With evGW0@r2SCAN, we obtain for Na₂Ga₂O₂SSe [Pm, #6] (+2% equibiaxial strain in (001), other strain components zero) a calculated minimum vertical band gap of 4.507 eV. Calculations on La₂Fe₂Al₂C [C2/m, #12] ((001) plane strained biaxially by +0.8%) with optB88-vdW yield a mean density of states in a window of roughly ±0.2 eV centred on E_F of 0.697 states/eV per atom. Calculations on β-tellurium trioxide ((0001) plane strained biaxially by -1%) with r2SCAN yield a length of lattice vector a of 4.886 Å, a length of lattice vector c of 13.14 Å, a mass density of 6.438 g cm⁻³, an average nearest-neighbor distance ⟨d_NN⟩ of 1.912 Å, a minimum first-shell distance around Te of 1.912 Å and a maximum distance from Te to its first-shell neighbors of 1.912 Å. In experiments on unstrained TeO3 (R-3c), a = 4.908, c = 13.061 Å (diffraction) and the density is 5.07 g/cm³. With PBEsol, we obtain for LiTiRhSi [F-43m, #216] a V/N of 12.9 A^3/atom. Calculations on ZrRu₂Sb [P4/mmm, #123] with PBEsol yield a V/N of 16.5 A^3/atom. With r2SCAN, we obtain for V3Cr2 [Fmmm] a V/N of 12.4 A^3/atom. With PET-OMat-S (machine-learned potential), we obtain for ordered Ta₀.₅Nb₀.₅W₃ [Cmmm, #65] a lowest Γ-point phonon frequency excluding acoustic modes (imaginary reported as negative) of 138.5 cm⁻¹. With PET-OMat-S (machine-learned potential), we obtain for Ca₂Rh₃Zn [R-3m, #166] an E_f of -0.46 eV per atom. Calculations on Ta₃Co₃Rh₂ [Amm2, #38] with HISS yield a calculated energy band gap of 0.00 eV. Calculations on SrCd₅ [P6/mmm, #191] with r2SCAN yield a mean density of states in a window of roughly ±0.2 eV centred on E_F of 0.436 states/eV per atom. Calculations on Cs2HgSiSe4 [I-42m] with PBEsol yield an E_f of -0.77 eV per atom. Calculations on CsTaOI₃Br [P1, #1] with r2SCAN+D3(BJ) yield a V/N of 33.8 A^3/atom. With r2SCAN, we obtain for chalcopyrite MgSiP2 [I-42d] a mass density of 2.276 g cm⁻³, an average nearest-neighbor distance ⟨d_NN⟩ of 2.326 Å, a length of lattice vector a of 5.722 Å, a length of lattice vector c of 10.19 Å and an average distance d_avg from Mg to the 4 nearest atoms of 2.545 Å. When it is measured, the density is 2.3 g/cm³ (chalcopyrite, 298 K, X-ray) and a = 5.72, c = 10.12 Å (chalcopyrite, 298 K). Calculations on RbH₂SeI [Pmma, #51] with HSE06 yield a calculated energy band gap of 4.51 eV. Calculations on RbScO₂ [P6₃/mmc, #194] (at 1.5 GPa) with PET-OMAD-S (machine-learned potential) (remark: without LO-TO splitting) yield a highest phonon wavenumber at q = 0 (without LO–TO splitting) of 601 cm⁻¹. Calculations on MgAuP [P4/nmm, #129] with PBEsol yield an E_f of -0.26 eV per atom. Calculations on TaRu3 [I4/mmm] with r2SCAN+SOC yield a V/N of 14.6 A^3/atom. With PBEsol, we obtain for Pt₅AlP [P4/mmm, #123] an E_f of -0.65 eV per atom. Calculations on Nb5Hf [C2/m] (-1% uniaxial strain along [100]) with r2SCAN yield a calculated energy band gap of 0.00 eV. Calculations on ordered Ba₀.₅Sr₀.₅O₂ [Cmmm, #65] ((100) plane strained biaxially by -0.5%) with r2SCAN (remark: without LO-TO splitting) yield a highest phonon wavenumber at q = 0 (without LO–TO splitting) of 933 cm⁻¹. With LDA (VWN), we obtain for Pb₂TeCl₂ [C2/m, #12] a calculated energy band gap of 1.71 eV. With MGGAC, we obtain for 3C-silicon carbide a calculated energy band gap of 2.11 eV. In the lab, it shows a band gap of 2.2 eV (3C, bulk). With HSE06, we obtain for ordered Cd₀.₆Hg₀.₄Te [R3m, #160] a CBM effective mass of 0.05 m₀. With r2SCAN, we obtain for InGa₅B₂As₈ [R3m, #160] a length of lattice vector a of 3.900 Å, a length of lattice vector c of 77.16 Å, a mass density of 5.315 g cm⁻³ and an average nearest-neighbor distance ⟨d_NN⟩ of 2.326 Å. With PBEsol, we obtain for MgZn₄SSe₄ [R3m, #160] an incompressibility of 63 GPa. Calculations on LaScO₂Te [I4mm, #107] with PBEsol yield a hole conductivity effective mass (directional harmonic mean) of 0.470 m₀. Calculations on InGa₃P₂As₂ [P3m1, #156] (at 2 GPa) with PBEsol yield a lowest Γ-point phonon frequency excluding acoustic modes (imaginary reported as negative) of 45.20 cm⁻¹. Calculations on RbCuS [P63/mmc] with PBEsol yield a Debye temperature from elastic wave velocities of 294.8 K. With WC, we obtain for ordered YSi₀.₇₅Ge₀.₂₅ [Cm, #8] (remark: doubtful: it includes the strain energy of another functional's geometry) an energy of mixing ΔE_mix (reference states: YSi and YGe, both in space group Cmcm) of 4.340 meV atom⁻¹. With r2SCAN, we obtain for Hf₂ZnC [P6₃/mmc, #194] a mean density of states in a window of roughly ±0.2 eV centred on E_F of 0.481 states/eV per atom. With PBEsol, we obtain for TiTaAu [P4/nmm] an elastic constant C33 of 248.2 GPa, an elastic constant C44 of 85.32 GPa, a direction-averaged ω_p of 4.544 eV, a bare in-plane plasma frequency ω_p,ab of 4.967 eV, an intraband plasma frequency ω_p (E ∥ c) of 3.550 eV and an orientation-averaged ρλ product of 9.516 10⁻¹⁶ Ω m². With PET-OMAD-S+D3(BJ) (machine-learned potential), we obtain for SrSb₂SnO₆ [R3, #146] (+3% [0001] uniaxial strain) (remark: doubtful: it relaxed to a cell whose proportions differ from the given one's by over 8%) a strain energy per atom of 2.248 meV atom⁻¹ and a longitudinal stress in uniaxial tension (+) or compression (−) of 1.454 GPa.